r2SCAN gives orthorhombic Ni2FeB (space group Pnma, #62) a total magnetic moment per atom of 0.82 Bohr magnetons per atom.
r2SCAN+rVV10 predicts that monoclinic ordered AgInSe1.5S0.5 (space group C2, #5) has a density ρ of 5.61 g/cc, a signed distance to the hull of all other phases (positive above) of 2 meV per atom and an E_coh of 3.36 eV/atom.
r2SCAN gives the (010) surface of orthorhombic Zn2SiO5 (space group Imm2, #44) an E_surf of 1.00 J m-2.
r2SCAN gives a calcium interstitial defect in orthorhombic Sr2GeO4 (strontium orthogermanate) (space group Pna21, #33) a single-Ca insertion potential of -0.42 V, a partial atomic volume of a single added Ca atom of 27.1 Å3 and a ΔM_tot of the cell on adding one Ca atom of 0.00 μB.
r2SCAN+rVV10 predicts that the (001) surface of orthorhombic SnHf3 (space group Cmcm, #63) has an E_surf of 1.82 J m-2.
r2SCAN gives triclinic Ir13Ni2 (space group P-1, #2) a lowest antisite pair formation energy of -0.04 eV.
an optimally tuned hybrid with spin-orbit coupling predicts that orthorhombic BeGeN2 (space group Pmc21, #26) has a calculated band gap E_g of 5.33 eV. Measurements on it find a band gap of 4.9 eV (powder, diffuse reflectance).
r2SCAN gives orthorhombic Sc3SbTe2 (space group Immm, #71) a shear modulus of elasticity of 37 GPa and a Young's modulus E of 93 GPa.
r2SCAN predicts that a boron interstitial defect in monoclinic V3Ti2C4 (space group C2/m, #12) has a binding energy (BE) of one additional B atom of 0.01 eV, a partial atomic volume of a single added B atom of 4.5 Å3 and a ΔM_tot of the cell on adding one B atom of 0.00 μB.
r2SCAN+rVV10, against HSE06's band edges predicts that platinum on the indium site in tetragonal SnIn2Te (space group I-42d, #122) has an acceptor ionization energy of 0.25 eV and a depth of the defect's deepest level from the nearer band edge of 0.09 eV.
r2SCAN gives tetragonal AlCd2AgO4 (space group I-42m, #121) a shear modulus of elasticity of 21 GPa and a Young's modulus E of 59 GPa.
r2SCAN gives the (110) surface of orthorhombic NbBi3O7 (space group C2221, #20) (remark: perhaps lowered by a distortion) an E_surf of 0.57 J m-2.
r2SCAN predicts that a neutral strontium vacancy defect in triclinic Sr12Al14O33 (S12A7) (space group P1, #1) has a change in total cell magnetization due to one vacancy of 0.00 μB.
r2SCAN gives tetragonal Nb2Ta2KO6 (space group P4/mmm, #123) a ΔE_f of -2.53 eV/atom.
r2SCAN predicts that the (100) surface of monoclinic Ta12InGd3O36 (space group Cm, #8) has an E_surf of 1.18 J m-2.
r2SCAN+rVV10 gives MgZnGe (space group P4/nmm) a shear modulus of elasticity of 16 GPa and a Young's modulus E of 44 GPa.